{"formula": "trigonal TiV8W3", "sg": "P3m1, #156", "xc": "r²SCAN", "formation energy [eV/atom]": 0.0}
{"formula": "monoclinic Sc7V8TcO32", "sg": "C2, #5", "xc": "r²SCAN", "magnetic moment [μB/atom]": 0.0}
{"formula": "tetragonal ordered CdTe0.8Se0.2", "sg": "I-4, #82", "xc": "r2SCAN+rVV10", "density [g/cm³]": 5.75, "energy above competing phases [meV/atom]": 5, "cohesive energy [eV/atom]": 2.49}
{"formula": "Ba3SbI3", "sg": "I4132", "xc": "r2SCAN+rVV10", "volume [Å³/atom]": 49}
{"formula": "orthorhombic SrGeO2", "sg": "Pmmn, #59", "xc": "HSE", "calculated band gap [eV]": 2.9}
{"formula": "orthorhombic Cs2Sn2O3", "sg": "Pnma, #62", "xc": "r2SCAN+rVV10", "density [g/cm³]": 4.99, "energy above competing phases [meV/atom]": -51, "cohesive energy [eV/atom]": 4.06, "measured": "density 4.84 g/cm³ (orthorhombic)"}
{"formula": "trigonal Ti3O", "sg": "P-31c, #163", "xc": "r²SCAN", "elongation of the equilibrium shape": 1, "flatness of the equilibrium shape": 1.079, "mean surface energy of the equilibrium shape [J/m²]": 2.09, "formation energy of a 5 nm particle [eV per atom]": -1.297, "sphericity of the equilibrium shape": 0.93}
{"formula": "tetragonal MoRu4Al3", "sg": "P4/mmm, #123", "xc": "r²SCAN", "magnetic moment [μB/atom]": 0.0}
{"formula": "orthorhombic BaZn2O3", "sg": "Immm, #71", "case": "interstitial hydrogen", "xc": "the study of a defect (r2SCAN, against HSE06's band edges)", "defect's formation energy in mid-gap, under the growth that favours it [eV]": 0.69}
{"formula": "LaCuO3", "sg": "Pnma", "xc": "r2SCAN+U", "density [g/cm³]": 7.20}
{"formula": "Sc2FeSi2", "sg": "C2/m", "xc": "r2SCAN+rVV10", "density [g/cm³]": 4.10, "energy above competing phases [meV/atom]": -6, "cohesive energy [eV/atom]": 5.33, "states at Fermi level [per eV per atom]": 0.39}
{"formula": "cubic calcium zirconium trioxide", "xc": "r²SCAN", "volume [Å³/atom]": 14, "measured": "volume 12.99 Å³/atom (diffraction)"}
{"formula": "monoclinic zirconium tritelluride", "sg": "P21/m, #11", "case": "(001) surface plane", "xc": "r2SCAN+rVV10", "work function [eV]": 5.0}
{"formula": "tetragonal AgCuHgGeTe4", "sg": "I-4, #82", "xc": "HSE", "calculated band gap [eV]": 0.5}
{"formula": "hexagonal Zr9W4B", "sg": "P63/mmc, #194", "xc": "LDA", "shear modulus [GPa]": 45, "Young's modulus [GPa]": 123}
{"formula": "YBi3O6", "sg": "R-3", "xc": "r2SCAN+rVV10", "magnetic moment [μB/atom]": 0.0}
{"formula": "rhombohedral GdNi3", "sg": "R-3m, #166", "xc": "r²SCAN", "shear modulus [GPa]": 59, "Young's modulus [GPa]": 154}
{"formula": "B20 cobalt monosilicide", "sg": "P213, #198", "case": "slab: large", "xc": "r²SCAN", "remark": "−0.26 eV on another face", "adsorption energy of H2O by r2SCAN [eV]": -0.71}
{"formula": "gallium mononitride", "xc": "derived from a search for surface states (r2SCAN)", "remark": "may differ on a face or cut of like energy", "share of the crystal's semilocal gap that the face keeps [%]": 88}
{"formula": "monoclinic digallium trisulfide", "case": "interstitial sodium", "xc": "r²SCAN", "remark": "may include the filling of a band", "binding energy of one added Na atom [eV]": -0.09, "voltage for one added Na atom [V]": -0.09}
{"formula": "tetragonal ordered LiSn0.5Si0.5S2", "sg": "I-42m, #121", "xc": "derived from HSE06, and from the study of self-trapping (r2SCAN, with the carrier's self-interaction removed), with any spin-orbit correction", "calculated band gap, with any spin-orbit shift, less the depth of the self-trapped hole's level [eV]": 1.18}
{"formula": "monoclinic Ga6Se7", "sg": "P21/m, #11", "xc": "HSE", "calculated band gap [eV]": 0.8}
{"formula": "tetragonal BaIr2Zn2", "sg": "I4/mmm, #139", "xc": "r²SCAN", "magnetic moment [μB/atom]": 0.0}
{"formula": "Sb(TeO3)Cl", "sg": "Pnma", "xc": "r2SCAN+D4", "magnetic moment [μB/atom]": 0.0}
{"formula": "monoclinic Ag16Mg8ScGa7F56", "sg": "C2/m, #12", "xc": "r²SCAN", "density [g/cm³]": 5.11, "energy above competing phases [meV/atom]": 1, "cohesive energy [eV/atom]": 4.12}
{"formula": "orthorhombic Sc5Te2", "sg": "Cmcm, #63", "xc": "r2SCAN+rVV10", "shear modulus [GPa]": 34, "Young's modulus [GPa]": 89}
{"formula": "tetragonal CuAl3As2Se2", "sg": "P-4m2, #115", "xc": "HSE", "calculated band gap [eV]": 2.0}
{"formula": "SrLa2WO7", "sg": "P21/c", "xc": "r²SCAN", "density [g/cm³]": 7.01, "energy above competing phases [meV/atom]": -17, "cohesive energy [eV/atom]": 6.69}
{"formula": "Nb2AlC MAX phase", "sg": "P63/mmc, #194", "xc": "r2SCAN+rVV10", "elongation of the equilibrium shape": 1.14, "flatness of the equilibrium shape": 1, "share of the equilibrium shape on its main form of face [%]": 43, "mean surface energy of the equilibrium shape [J/m²]": 2.67, "formation energy of a 5 nm particle [eV per atom]": -0.297, "sphericity of the equilibrium shape": 0.94}
{"formula": "orthorhombic TbRhSb", "sg": "Pnma, #62", "xc": "r²SCAN", "density [g/cm³]": 9.99, "energy above competing phases [meV/atom]": -54, "states at Fermi level [per eV per atom]": 0.47}
{"formula": "rhombohedral InSbTe3", "sg": "R3m, #160", "xc": "r2SCAN+rVV10", "volume [Å³/atom]": 32}
{"formula": "tetragonal ordered ZnGe0.5Si0.5P2", "sg": "I-4, #82", "xc": "the study of doping limits (r2SCAN+rVV10, against HSE06's band edges)", "p-type doping limit above the valence-band top [eV]": -0.04, "n-type doping limit below the conduction-band bottom [eV]": 0.10}